bcc iron, (001) plane strained biaxially by +3% / revTPSS / calculated band gap 0.00 eV [experiment: unstrained Fe (Im-3m): band gap = 0 eV (a metal, no gap)]
tetragonal Cd₂SO (space group P4/mmm), (110) plane strained biaxially by +1% / r²SCAN / volume 17.0 Å³/atom
Bi2RuAlO6 (space group P4/mmm) / r²SCAN / magnetic moment 0.13 μB/atom
rutile manganese dioxide, (001) plane strained biaxially by -1.5% / PET-OMat-S (machine-learned potential) / volume 9.6 Å³/atom [experiment: unstrained MnO2 (P42/mnm): volume = 9.30 Å³/atom (diffraction)]
tetragonal Ba₃Zr₂TiO₉ (space group P4/mmm), uniaxial strain ε = -0.5% along [110] / HSE06 / calculated smallest direct gap 3.444 eV
hexagonal CoPd (space group P6̄m2), uniaxial strain ε = +1.2% along [112̄0] / PET-OMat-S (machine-learned potential) / volume 13.4 Å³/atom
tetragonal W₃ReO₁₂ (space group P4/mmm) / WC (remark: doubtful) / density of states within about 0.4 eV of the Fermi level 0.116 states/eV per atom
tetragonal AlBP₂ (space group P4̄m2) / PET-OMat-S (machine-learned potential) / volume 16.0 Å³/atom